Computed values

HfZr2S6 [No. 164], (10-10) surface, 8.1 Å thick layer | DFT-PBE | computed smallest direct gap 1.328 eV
ZrO2 [P42/nmc], (100) surface, 5.4 Å film | HSE06@PBE | electron affinity 1.48 eV [observed: ZrO2 (phase not stated): electron affinity = 2.5 eV]
Nb4WCN4 [No. 156], neutral interstitial oxygen atom (O_i), 40-atom host supercell | DFT-r2SCAN | density of states within about 0.4 eV of the Fermi level 0.212 states/eV per atom
ordered Sn0.5Ge0.5Se [No. 26], nanosheet, 1-layer-thick film | rev-vdW-DF2 | mean distance to the nearest neighbour 2.623 Å | height between the outermost atoms 2.700 Å | lattice constant a 4.089 Å | lattice constant b 4.397 Å
carobbiite (KF), (001) surface, 13.6 Å thick layer | PBE+D4 | surface energy 0.25 J/m²
Si3CO8 [No. 5], neutral oxygen vacancy defect (v_O) (site 1 of 4), 24-atom host supercell | DFT-PBE | computed widest gap near the Fermi level 5.670 eV | computed gap between filled and empty levels 5.670 eV
Sn3S4Se2 [C2/m], sheet, 1 layer | PBE+D3(BJ) | energy of formation -0.41 eV per atom
hexagonal Na3Sb [P63/mmc], (0001) surface, 9.5 Å film | DFT-HSE06 | electron affinity 2.03 eV [observed: Na3Sb (P63/mmc): electron affinity = 2.1 eV]
alpha-ThSi2-type LaSi2, neutral lanthanum vacancy defect (v_La), La-rich case, periodic cell with 30 atoms | DFT-PBEsol | defect formation energy 4.01 eV
ScS [No. 71] | DFT-PBE | volume 17.8 Å³ per atom [observed: ScS (Fm-3m): volume = 17.23 Å³/atom (diffraction)]
WSSe [No. 187] | HSE06@PBE | computed widest gap near the Fermi level 1.322 eV | computed gap between filled and empty levels 1.322 eV [observed: WSSe (P3m1): optical gap = 1.84 eV (film, 1 layer, photoluminescence band centre)]
Mo2S2SeTe [P3m1], neutral Te interstitial, 24-atom cell, from the pure elements | PET-OMat-S (machine-learned potential) (remark: doubtful: it includes the strain energy of another functional's geometry) | defect formation energy 3.67 eV
AgTcO4 [No. 88], (001) surface, 11.1 Å thick layer | DFT (LDA) | surface energy 0.39 J/m²
InAlPSb [No. 160], tin dopant on a phosphorus site (Sn_P), sublattice concentration 1/7 | SCAN | density of states within about 0.4 eV of the Fermi level 0.118 states/eV per atom
N-melilite (Y2Si3N4O3), (100) surface, 11.4 Å thick layer | PBE0@PBE | ionization potential 5.77 eV
SnSi2CGe2 [P3m1], Al substituting for Sn, 1 in 4 | DFT (LDA) | lattice constant a 3.716 Å | lattice constant c 9.300 Å | mean distance from the doped site to its 3 nearest neighbours 2.136 Å | change in volume per atom -2.296 %